antifluorite Na₂S (space group Fm3̄m, #225) / r2SCAN+rVV10 / formation energy -1.27 eV/atom [observed: formation enthalpy = -373.2 kJ/mol (298 K)]
GdPdZn2 (space group Cmcm), (112) surface / r2SCAN / surface energy 1.21 J/m2
Mn2Fe5Al (space group P4/mmm), (113) surface / r2SCAN / surface energy 2.36 J/m2
K2Te (space group Fm-3m) / diffusion Monte Carlo on cohesion (with LDA's fixed nodes) / cohesive energy by diffusion Monte Carlo 2.66 eV per atom [observed: cohesive energy = 2.52 eV per atom (heats of formation)]
ZnNi2O4 (space group I41/a) / PBEsol (remark: the magnetic order is undecided) / magnetic moment 0.29 μB/atom
CsCu₂Cl₃ (space group Cmcm, #63) / r2SCAN+rVV10 / volume 24.4 Å³/atom [observed: volume = 26.35 Å³/atom (diffraction)]
CdCr₂S₄ thiospinel / r2SCAN / density 4.21 g/cm³ / energy above competing phases -38 meV/atom / cohesive energy 3.85 eV/atom [observed: density = 4.243 g/cm³ (spinel, 298 K)]
LaHfRh (space group P4/nmm, #129) / r2SCAN / formation energy -0.64 eV/atom